Simulation summary

At the PBE+D3(BJ) level, SnPt<sub>2</sub>S<sub>6</sub> in P-3m1 (-1% biaxial strain parallel to (0001)) shows an energy relative to the unstrained cell of 2.463 meV/atom and a mean in-plane stress, positive in tension of -2.044 GPa.
At the DFT (PBEsol) level, a sheet of GeSe shows a lowest optical phonon at the zone centre (negative if imaginary) of 71.79 cm⁻¹.
At the r2SCAN meta-GGA level, CdIn<sub>2</sub>Se<sub>4</sub> (cadmium indium selenide) in Aem2 shows a computed band gap of 1.1 eV. In the lab, CdIn2Se4 (phase not stated) shows a band gap of 1.55 eV (298 K).
At the DFT (PBEsol) level, GeSc2Se2Te2 in P1 shows an energy relative to the Imm2 order of 28.73 meV/atom.
According to DFT (PBE), SiTa in I-4m2 has a density of 10.26 g/cm³, a mean distance to the nearest neighbour of 2.539 Å, a lattice constant a of 4.875 Å, a lattice constant c of 2.849 Å and a mean distance from the Ta site to its 6 nearest neighbours of 2.642 Å.
According to DFT (PBE), ZrTa<sub>4</sub>C<sub>5</sub> in C2/m (+1.2% biaxial strain parallel to (001)) has a volume of 12 Å³/atom.
According to DFT (PBEsol), Cu2CoSnSe4 in Fmm2 (-1.5% uniaxial strain along [001]) has a longest distance from Sn to its first shell of neighbours of 2.637 Å and a mean transverse strain of 0.585 %.
At the r2SCAN meta-GGA level, Mg<sub>3</sub>CTe in Pm-3m (-1.2% biaxial strain parallel to (001)) shows a volume of 18 Å³/atom.
According to DFT (PBE), La<sub>5</sub>YO<sub>9</sub> in P3m1 (shear strain of +6.75% between the [0001] and [1-100] directions) (remark: doubtful) has a hole mass (harmonic mean over directions) of 4.119 m_e.
At the rSCAN level, Cu<sub>5</sub>S<sub>3</sub>Se<sub>2</sub> in R3m shows a density of states within about 0.2 eV of the Fermi level of 0.837 states/eV per atom.
At the HSE06 hybrid DFT level, a nanosheet of SnZnSSe (in-plane uniaxial ε = +2%, ⊥ shortest lattice translation) (remark: doubtful) shows an ionization energy of 5.3 eV.
At the DFT (PBEsol) level, Ag<sub>2</sub>CuSn in Pmn2<sub>1</sub> (-0.8% biaxial strain parallel to (100)) shows a longest distance from Cu to its first shell of neighbours of 2.922 Å and a strain normal to the (100) plane of 0.918 %.
At the PET-OMat-S (machine-learned potential) level, InAlN<sub>2</sub> in P-6m2 shows a lowest optical phonon at the zone centre (negative if imaginary) of -339.2 cm⁻¹.
According to MACE-MPA-0 (machine-learned potential), Ge<sub>2</sub>Ga<sub>2</sub>Se<sub>5</sub> in P-3m1 (remark: doubtful: it includes the strain energy of another functional's geometry) has a formation energy of -0.3 eV/atom.
According to SevenNet-l3i5 (machine-learned potential), TaO<sub>2</sub> (tantalum dioxide) in P6<sub>3</sub>/mmc (remark: doubtful: it includes the strain energy of another functional's geometry) has a formation energy of -2.3 eV/atom.
At the r2SCAN meta-GGA level, In5GaSb6 in P-4m2 shows a lattice constant a of 4.597 Å, a lattice constant c of 19.43 Å, a density of 5.557 g/cm³ and a mean distance to the nearest neighbour of 2.802 Å.
At the DFT-LDA level, PbHfO3 in P4mm shows a hole mass (harmonic mean over directions) of 0.558 m_e.
According to DFT (PBEsol), PtCu<sub>3</sub> in C2/m (-0.75% biaxial strain parallel to (100)) has a density of states within about 0.2 eV of the Fermi level of 0.371 states/eV per atom, a mean Fermi velocity of 6.555 10⁵ m/s, an energy relative to the unstrained cell of 1.721 meV/atom and a mean in-plane stress, positive in tension of -2.723 GPa.
At the DFT (PBEsol) level, zinc-blende ZnSe (remark: doubtful) shows a mean electronic relative permittivity of 7.478. Experimentally, it has an electronic permittivity of 5.9.
At the DFT (PBEsol) level, Zr4CN3 in Pm-3m (-4.5% biaxial strain in the (001) plane) shows a volume of 11 Å³/atom.
At the PET-OMat-S+D3(BJ) (machine-learned potential) level, WMoSe<sub>3</sub>Te in P3m1 (-2.25% [1-100] uniaxial strain) shows a lowest optical phonon at the zone centre (negative if imaginary) of 23.80 cm⁻¹.
At the PW91 level, a nanosheet of Ge<sub>2</sub>MoCrTe<sub>6</sub> (in-plane uniaxial ε = +0.5%, ⊥ shortest lattice translation) shows a largest spin moment on one atom of 3.334 μB, an energy relative to the unstrained cell of 0.172 meV/atom and a uniaxial stress, positive in tension of 0.273 N/m.
At the r2SCAN meta-GGA level, Sc<sub>2</sub>InGaSe<sub>6</sub> in P-3m1 shows a formation energy of -1.1 eV/atom.
At the DFT-LDA level, AgSbF<sub>2</sub>Br<sub>2</sub> in Pmn2<sub>1</sub> (remark: doubtful) shows a hole mass (harmonic mean over directions) of 1.278 m_e.
According to PET-OMat-S (machine-learned potential), bct tin in I4/mmm (remark: doubtful: it relaxed to a cell whose proportions differ from the given one's by over 8%) has an elastic constant C44 of 3.99 GPa, a Poisson's ratio (Hill average) of 0.429, a longitudinal speed of sound in a polycrystal of 2.889 km/s, a transverse speed of sound in a polycrystal of 1.017 km/s and an elastic Debye temperature of 113.5 K. Experiment gives Sn (I41/amd) a Poisson's ratio of 0.33 (293 K, annealed) and a transverse speed of sound of 1.67 km/s (298 K). Experiment gives Sn (phase not stated) a longitudinal speed of sound of 3.32 km/s (plate (bulk) velocity) and a Debye temperature of 195 K (calorimetric, low temperature).
At the DFT (PBEsol) level, LiBiCr<sub>4</sub>O<sub>8</sub> in I-4m2 (+3.6% [100] uniaxial strain) shows a net magnetic moment of 0.0 μB/atom.
At the PET-OMat-S (machine-learned potential) level, HfO<sub>2</sub> (hafnium oxide) in P4<sub>2</sub>/nmc (+1% [001] uniaxial strain) shows an energy relative to the unstrained cell of 0.914 meV/atom and a uniaxial stress, positive in tension of 2.509 GPa.
At the LDA (VWN) level, Co2ZrSi2 in I4/mmm (-3% biaxial strain in the (110) plane) shows a density of states within about 0.2 eV of the Fermi level of 0.593 states/eV per atom.
At the AM05 level, MnCoNi<sub>2</sub> in Pmmm (+0.5% [001] uniaxial strain) shows a density of states within about 0.4 eV of the Fermi level of 1.288 states/eV per atom and a largest spin moment on one atom of 2.842 μB.
According to HSE03, KScTi2O6 in P4/mmm has a computed band gap of 3.0 eV.
According to DFT (PBE), Ga<sub>2</sub>InN<sub>3</sub> in P-3m1 (constrained to the Sc<sub>2</sub>InN<sub>3</sub> lattice) (remark: doubtful) has a density of states within about 0.2 eV of the Fermi level of 0.078 states/eV per atom.
According to DFT (PBE), InP (indium phosphide) in R-3m has a shear modulus (Hill average) of 29.87 GPa, a Young's modulus (Hill average) of 75.17 GPa, an elastic constant C11 of 93.79 GPa, an elastic constant C12 of 31.28 GPa and an elastic constant C13 of 22.38 GPa. Measurements on InP (F-43m) find a shear modulus of 34 GPa and a Young's modulus of 86 GPa.